Crystal	Symmetry	System	observed	Theory	Average volume per atom [Å³ per atom]
CaCd15Se16	Im-3m	-	-	B3LYP	24.4
V3Sb4	C2/m	-	-	r²SCAN+rVV10	21.2
La10Sn3Bi3	P-62m	-	-	r²SCAN+rVV10	34.2
CuCd2InS4	I-42m	-	-	DFT-HSE06	23.5
KNdTe4	P4/nbm	-	volume 34.78 Å³/atom (diffraction)	DFT-HSE06	35.6
MnPtSb6	C2/m	-	-	DFT-r2SCAN	26.6
K3GeTe3	C2/m	-	K3GeTe3 (C2/c): volume 37.66 Å³/atom (diffraction)	DFT-r2SCAN	38.5
LiMg24Ni7O32	P4/mmm	-	-	DFT-r2SCAN	9.2
wurtz-stannite Li2CdSnS4	-	-	volume 22.48 Å³/atom (296 K, diffraction)	HSE06+D3	21.6
Zr3Ru	I-42m	-	-	DFT-r2SCAN	20.6
BiNb2O6F	Imma	-	-	r²SCAN+rVV10	14.2
Zr2Co	Fd-3m	-	Zr2Co (I4/mcm): volume 18.62 Å³/atom (diffraction)	DFT-r2SCAN	18.6
A15 Nb3Au	-	-	volume 17.73 Å³/atom (diffraction)	DFT-r2SCAN	17.8
MnAl3	I4/mmm	-	-	DFT-r2SCAN	14.4
face-centered cubic Sr	-	-	volume 56.32 Å³/atom (diffraction)	r²SCAN+rVV10	56.2
Ti6PtSb	Pm-3	-	-	DFT-PBEsol	16.2
LaAlGe2O7	P21/c	-	-	DFT-r2SCAN	12.5
VSe	P63/mmc	-	volume 16.59 Å³/atom (diffraction)	DFT-r2SCAN	18.4
Nd3Pd5Sn5	C2/m	-	-	DFT-r2SCAN	21.8
olivine-type CaMnGeO4	-	-	-	DFT-HSE06	13.5
bcc Y	Im-3m	no spin	Y (P63/mmc): volume 33.79 Å³/atom (diffraction)	r²SCAN+rVV10	33.2
ScGeSe	P4/nmm	-	-	DFT-r2SCAN	19.6
MgZnS2	Pna21	-	-	r²SCAN+rVV10	20.9
SrZrSe3	Pnma	-	-	HSE06+D3	24.4